[SevenNet-0 (machine-learned potential)] A15 V3Sn (space group Pm-3n): atomic volume = 15.3 Å3/atom [experiment: volume = 15.39 Å³/atom (diffraction)]
[LDA] Mn3CuAs2 (space group P4mm), +2.4% uniaxial strain along [110]: net spin moment = 1.17 μB/atom
[PBEsol] PdFe (space group Pm3̄m), at the lattice parameters of CoFe: mean nearest-neighbour distance = 2.424 Å, average Pd-site bond length (8 nearest neighbors) = 2.424 Å
[PBEsol] RuCo₂Ni (space group P4/mmm): density ρ = 10.38 g/cm3, mean nearest-neighbour distance = 2.499 Å, cell parameter a = 3.555 Å, unit cell dimension c = 3.514 Å, average Ru-site bond length (12 nearest neighbors) = 2.504 Å
[PBEsol] TlBi₂ (space group P6/mmm): electronic density of states near the Fermi level (within about 0.2 eV) = 0.474 states/eV per atom, direction-averaged Drude plasma frequency = 7.790 eV, intraband plasma energy for polarisation parallel to the basal plane = 7.295 eV, free-carrier plasma energy in the c direction = 8.695 eV, ρ × λ (directional average) = 10.15 10⁻¹⁶ Ω m², ρ_0λ within the basal plane = 11.55 10⁻¹⁶ Ω m²
[HSE06] PbHg₂SSe₂ (space group P3̄m1): calculated band-gap energy = 0.00 eV
[r²SCAN+D4] ordered In₀.₅Ga₀.₅S (space group P6̄m2), at the lattice parameters of InGaSe₂: calculated band-gap energy = 0.88 eV
[PBE] Mo₃P (space group I4̄2m), -0.5% isotropic strain within the (001) plane: out-of-plane strain ε_⊥ for the (001) orientation = 0.452 %
[PBE] zincblende GaAs (space group F4̄3m), shear strain of +3% between the [110] and [001] directions: CBM effective mass = 0.03 m₀ [experiment: unstrained GaAs (zinc blende, F-43m): electron mass = 0.067 m_e (literature value)]
[HSE06@PBE] ordered Ca₀.₅Sr₀.₅O₂ (space group I422), -1.5% strain applied along the [001] axis: calculated band-gap energy = 4.94 eV
[r2SCAN] PtHg₄ (space group Im3̄m): cell parameter a = 6.303 Å, density ρ = 13.23 g/cm3, mean nearest-neighbour distance = 2.729 Å [experiment: a = 6.2 Å (diffraction)]
[PBE] ordered Hf₀.₅Zr₀.₅O₂ (space group P4/mmm): cell parameter a = 3.605 Å, unit cell dimension c = 5.099 Å, density ρ = 8.361 g/cm3, mean nearest-neighbour distance = 2.207 Å, shortest interatomic distance involving Zr = 2.209 Å
[LDA] RbGeBr3 (space group Pm-3m), at 2 GPa: K_0 = 39 GPa
[r2SCAN] 1T-ZrTe2 (space group P-3m1) (remark: doubtful: it includes the strain energy of another functional's geometry): heat of formation = -1.06 eV/atom [experiment: formation enthalpy = -294.1 kJ/mol (powder, 298.15 K, fluorine combustion calorimetry)]
[BLYP] NiCu₅Al₂ (space group R3̄m): electronic density of states near the Fermi level (within about 0.2 eV) = 0.344 states/eV per atom
[PBE] Pd3Ag3Ge2 (space group R-3m), at 4 GPa: cell parameter a = 4.446 Å, unit cell dimension c = 22.50 Å, density ρ = 10.19 g/cm3, mean nearest-neighbour distance = 2.691 Å, Ag-site bond distance averaged over the first neighbor shell = 2.915 Å